Calculated properties

Sn<sub>5</sub>GeSi<sub>4</sub>C<sub>2</sub> [Cm], -2% biaxial strain in the (001) plane by PBEsol -> energy relative to the unstrained cell 9.879 meV/atom, mean in-plane stress, positive in tension -3.826 GPa
MoSTe [F-43m] by PBEsol -> lowest optical phonon at the zone centre (negative if imaginary) 84.48 cm⁻¹
CaS2 [I4/mcm] by PET-OMat-S (machine-learned potential) -> shear modulus (Hill average) 32.55 GPa, Young's modulus (Hill average) 81.08 GPa, elastic constant C11 90.70 GPa, elastic constant C12 60.43 GPa, elastic constant C13 20.33 GPa, elastic constant C33 98.02 GPa
AlGa<sub>2</sub>AsO<sub>7</sub> [Cm] by optB88-vdW -> hole mass (harmonic mean over directions) 4.015 m_e
LuH<sub>2</sub>S<sub>2</sub>Cl [P2<sub>1</sub>/m] by BEEF-vdW -> volume 19.1 Å³ per atom
CrB-type YSi by optPBE-vdW -> volume 21.9 Å³ per atom
TaWB [Cmcm] by r2SCAN -> density 16.22 g/cm³, mean distance to the nearest neighbour 2.253 Å, lattice constant a 3.252 Å, lattice constant b 14.91 Å, lattice constant c 3.170 Å, mean distance from the Ta site to its 6 nearest neighbours 2.406 Å
MoNi3Al2 [P4/mmm] by LDA -> density of states within about 0.4 eV of the Fermi level 0.663 states/eV per atom
MnNi<sub>2</sub>Pt<sub>9</sub> [P-3m1] by r2SCAN (remark: doubtful: the result may have an error that comes from the set-up or the analysis) -> highest zone-centre vibration of the computed cell 216.4 cm⁻¹
Sn5Si2C [Cmm2] by PBEsol (remark: without LO-TO splitting) -> top optical phonon 738 cm⁻¹
BaSn<sub>3</sub>O<sub>4</sub> [P-62c] by PBEsol (remark: without LO-TO splitting) -> top optical phonon 609 cm⁻¹
α-cristobalite SiO<sub>2</sub>, +1% biaxial strain in the (100) plane by BKS (force field) -> volume 13.4 Å³ per atom [experimental value: unstrained SiO2 (P41212): volume = 14.27 Å³/atom (diffraction)]
SrCaSc<sub>4</sub>O<sub>8</sub> [F-43m] by r2SCAN -> static permittivity 17.6
ScGe [Pnma] by HISS -> density of states within about 0.2 eV of the Fermi level 0.330 states/eV per atom
LaCoSi<sub>2</sub> [Cmcm] by HSE12s -> calculated band gap 0.00 eV
Zn2TiO4 [Imma] by BLYP -> volume 11.6 Å³ per atom [experimental value: Zn2TiO4 (P4322): volume = 10.81 Å³/atom (diffraction)]
InNiCu2Sn8 [I4/mmm] by r2SCAN -> density 7.306 g/cm³, mean distance to the nearest neighbour 2.774 Å, lattice constant a 6.660 Å, lattice constant c 12.81 Å, mean distance from the Ni site to its 8 nearest neighbours 2.736 Å
BaCaBiBr [R-3m] by PBEsol -> lowest optical phonon at the zone centre (negative if imaginary) 38.42 cm⁻¹, mean electronic relative permittivity 6.348, mean lattice thermal conductivity at 300 K 1.560 W/(m K), lattice thermal conductivity across the c axis at 300 K 1.507 W/(m K), lattice thermal conductivity along the c axis at 300 K 1.666 W/(m K), mean lattice thermal conductivity at 300 K with a single isotope of each element 1.565 W/(m K)
Ti<sub>3</sub>Te [Pm-3m] by r²SCAN+SOC (remark: doubtful) -> mean Fermi velocity 2.512 10⁵ m/s
MgZrPtAg [F-43m] by PET-OMAD-S (machine-learned potential) -> shear modulus (Hill average) 35.71 GPa, Young's modulus (Hill average) 97.91 GPa, elastic constant C11 153.3 GPa, elastic constant C12 112.7 GPa, elastic constant C44 52.11 GPa, Poisson's ratio (Hill average) 0.371
alpha-GaF<sub>3</sub> by PBEsol -> shear modulus (Hill average) 45.17 GPa, Young's modulus (Hill average) 97.06 GPa, elastic constant C11 84.02 GPa, elastic constant C12 -19.40 GPa, elastic constant C13 33.69 GPa, elastic constant C33 129.5 GPa
antiperovskite Ca<sub>3</sub>SnO by PBEsol -> lowest optical phonon at the zone centre (negative if imaginary) 115.9 cm⁻¹
KAsO<sub>3</sub> [R-3] by PBEsol -> elastic constant C33 106.7 GPa, elastic constant C44 33.89 GPa, Poisson's ratio (Hill average) 0.259, longitudinal speed of sound in a polycrystal 5.958 km/s, transverse speed of sound in a polycrystal 3.400 km/s, elastic Debye temperature 474.9 K
Cu2ZnGeS3Te [Cm] by r2SCAN -> energy of formation -0.45 eV per atom